First-principles data

F-43m CdTe(100) on top of P213 OsSi(100), lattice match 2 was studied in r2SCAN+rVV10, where its separation work equals 1.44 J/m², its minimum interfacial distance equals 2.69 Å and its interfacial dipole shift equals -0.319 eV.
Pt(001) on CaF2(111) (fluorite type) was studied in r2SCAN+rVV10 with HSE06 band edges, where its Ec − EF at the interface equals 4.79 eV.
Within r2SCAN+rVV10, Fm-3m Ca(111) on top of P63/mmc ScAl3C3(0001) is found to have a minimum interfacial distance of 2.59 Å and an interfacial dipole shift of 1.92 eV.
R-3m Ca2PI(0001) on top of Fm-3m CaF2(111) was studied in r2SCAN+rVV10, where its separation work equals 0.116 J/m², its minimum interfacial distance equals 3.09 Å and its interfacial dipole shift equals -0.162 eV.
P63/mmc Zn(0001) on Cmcm CrB(111) was studied in r2SCAN+rVV10, where its separation work equals 2.28 J/m², its minimum interfacial distance equals 2.15 Å and its interfacial contact potential equals -0.864 eV.
Within r2SCAN+rVV10, ZrSe3 on MoO3 (remark: unreliable, as it has next to no gap) is found to have a binding energy between the layers of 11.7 meV/Å^2 and an interface spacing of 3.03 Å.
When ZnWO4 (P2/c) is measured, the volume is 11.07 Å³/atom (293 K, diffraction). Within DFT (r2SCAN), ZnWO4 (space group #13) is found to have a V/N of 11.0 Å³/atom.
Within r2SCAN+rVV10, Fm-3m Co2MnSn(111) on Fm-3m TaN(100), fit 2 is found to have a separation work of 3.30 J/m², a minimum interfacial distance of 1.92 Å and an interfacial contact potential of 1.08 eV.
Within r2SCAN+rVV10 with HSE06 band edges, a R-3m CaCN2(11-20)/Pm-3m BaSnO3(110) stack is found to have a valence band discontinuity ΔEv (positive if higher in the film) of 1.32 eV and a conduction band discontinuity ΔEc (positive if higher in the film) of 3.59 eV.
A (0001)-oriented surface of NiGeTeO6 (space group #163) was studied in r2SCAN+U, where its surface energy per unit area equals 0.82 J/m².
Within HSE06 with spin–orbit coupling, the InGaSb (In fraction 0.4375)–InAlSb (In fraction 0.375) heterointerface on In0.375Al0.625Sb(110) is found to have a conduction band discontinuity ΔEc (positive if higher in the second layer) of 0.734 eV, a valence band discontinuity ΔEv (positive if higher in the first layer) of 0.275 eV, a calculated Eg(first layer) of 0.216 eV and a calculated Eg(second layer) of 1.23 eV.
Within r2SCAN+rVV10 with HSE06 band edges, C2/m Zn2V2O7(110) with a P63/mmc Zr3Al3C5(0001) overlayer (remark: this method failed a lab check: a barrier's change between two metals on one substrate) is found to have an Ec − EF at the interface of 0.306 eV and an EF − Ev at the interface of 3.15 eV.
Within hybrid DFT (HSE06), BaCdO2 (space group #62) is found to have a calculated energy band gap of 2.29 eV.
I4/m Ga2Te5(121) with a Fm-3m Ag(100) overlayer was studied in r2SCAN+rVV10 with HSE06 band edges (remark: this method failed a lab check: a barrier's change between two metals on one substrate), where its Ec − EF at the interface equals 0.674 eV and its EF − Ev at the interface equals 0.821 eV.
P-6m2 GaSe(0001) on top of P-3m1 La2O3(0001) was studied in r2SCAN+rVV10, where its separation work equals 0.422 J/m², its minimum interfacial distance equals 3.38 Å and its interfacial dipole shift equals -0.151 eV.
Within r2SCAN+rVV10, P21/m NbSe3(001) on top of F-43m AlSb(110) (remark: this method failed a lab check: work of separation) is found to have a separation work of 0.503 J/m².
Within DFT (r2SCAN), the InGaAs2(110)–W interface is found to have a γ_int of 1.91 J/m².
Within r2SCAN+rVV10, P4mm BaTiO3(110) on top of I-42d CuInS2(101), lattice match 2 is found to have a separation work of 0.880 J/m², a minimum interfacial distance of 2.08 Å and an interfacial dipole shift of -1.32 eV.
Within r2SCAN+rVV10 with HSE06 band edges, Immm RbO(011) on Fd-3m Si(111) is found to have a valence band discontinuity ΔEv (positive if higher in the film) of -0.400 eV and a conduction band discontinuity ΔEc (positive if higher in the film) of 1.98 eV.
Cmcm SnSe(010) on P42/mnm TiO2(100) was studied in r2SCAN+rVV10, where its separation work equals 0.356 J/m², its minimum interfacial distance equals 2.96 Å and its interfacial dipole shift equals -0.985 eV.
Within r2SCAN+rVV10, P4/mmm TiAl(101) on I4/mmm RbAgO(101) (remark: this method failed a lab check: work of separation) is found to have a separation work of 2.12 J/m².
Pbam PbZrO3(001) on top of Fd-3m Ge(100), lattice match 2 was studied in r2SCAN+rVV10, where its separation work equals 1.04 J/m², its minimum interfacial distance equals 1.87 Å and its interfacial dipole shift equals -0.953 eV.
Pnma PdGe(101) on top of Pnma PdSi(101), lattice match 3 was studied in r2SCAN+rVV10, where its separation work equals 3.11 J/m², its minimum interfacial distance equals 2.42 Å and its interfacial contact potential equals -0.158 eV.
Within r2SCAN+rVV10, P42/nmc HfO2(001) on top of Fm-3m CaS(100) is found to have a separation work of 0.575 J/m², a minimum interfacial distance of 2.52 Å and an interfacial dipole shift of 0.597 eV.